1. Ca2C3 (C2/m, No. 12): evGW0 from PBE least direct gap by evGW0 2.48 eV
2. TlCuZrS3 (Cmcm): HSE06 calculated least direct gap 1.57 eV
3. hexagonal gallium telluride: optB86b-vdW calculated least direct gap 0.47 eV; vs expt.: GaTe (P63/mmc): smallest direct gap 1.45 eV (film, optical transmission)
4. FrAtBr (I4/mmm, No. 139): the RPA on the volume (on PBEsol's orbitals) volume by the RPA 51.71 Å³ per atom
5. SrBe2(PO4)2 (P-3, No. 147): DD-r²SCANH with spin-orbit coupling excess of the least direct gap over the band gap by DD-r2SCANH 0.29 eV
6. Co2AlB2 (Cmmm, No. 65): PBE volume 9.0 Å³ per atom
7. BaCa(CO3)2 (C2): HSE06 calculated band gap 6.49 eV
8. LiFeAlF6 (C2, No. 5): PBEsol+U+V (U and V by linear response) largest moment of an atom by PBEsol+U+V 3.50 μB
9. Y3Mg3CuSi2 (P-62m, No. 189): r2SCAN magnetic moment 0.00 μB per atom
10. ScCrO3 (Pnma): r2SCAN largest atomic moment 2.32 μB, magnetisation 0.00 T, lead of parallel spins over the best other order -22 meV per magnetic atom; vs expt.: ordered moment 2.7 μB (for Cr, at 1.5 K, by neutron diffraction, on a powder)
11. Ba3Al4Ge2 (P-62m): r2SCAN formation energy -0.49 eV per atom
12. BaMgZr2S6 (P-31m, No. 162): r²SCAN+rVV10 formation energy -1.92 eV per atom
13. ScV2Al4 (I4/mmm, No. 139): r2SCAN density 3.81 g/cm³, states at Fermi level 0.44 per eV per atom
14. DyRh4In3 (Im-3m): PBEsol with Hubbard-I f levels calculated gap in the Hubbard-I limit, where it is zero or a 4f level sets it 0.0 eV
15. Cs2Se (cesium selenide) (I4/mmm, No. 139): DD-RSH-CAM with spin-orbit coupling calculated band gap 2.77 eV
16. fluorite-type uranium dinitride: r2SCAN volume 12.2 Å³ per atom; vs expt.: volume 12.48 Å³/atom (diffraction)
17. W2RuRhB2 (Amm2, No. 38): r2SCAN bulk modulus 320 GPa
18. Na3ScBr6 (P-31c, No. 163): r2SCAN calculated least direct gap 3.82 eV
19. GaAlGe2Te2 (R3m), gap: HSE06, wavelength: 808, thickness: 500: an independent-particle absorption spectrum (r²SCAN, shifted to HSE06's gap) calculated height of the onset of absorption above the band gap 0.53 eV, refractive index at 808 nm 3.35, birefringence at 808 nm 0.368
20. YbAs2O4Cl (P21/c, No. 14): the free ion's multiplets free f ion's effective moment at 300 K 4.5 μB
21. RbKO (P-43m, No. 215): r²SCAN, of the electrons alone, at long wavelengths refractive index 1.761, birefringence 0.000
22. Mn3Si4O12 (P4/nbm, No. 125): r²SCAN+U+rVV10 magnetic moment 0.00 μB per atom
23. Tl2CuBrF3 (Aea2, No. 41): r2SCAN calculated band gap 1.29 eV
24. K2TiS3 (Cmc21, No. 36): PBE density 2.25 g/cm³, energy above competing phases -128 meV/atom, cohesive energy 4.09 eV/atom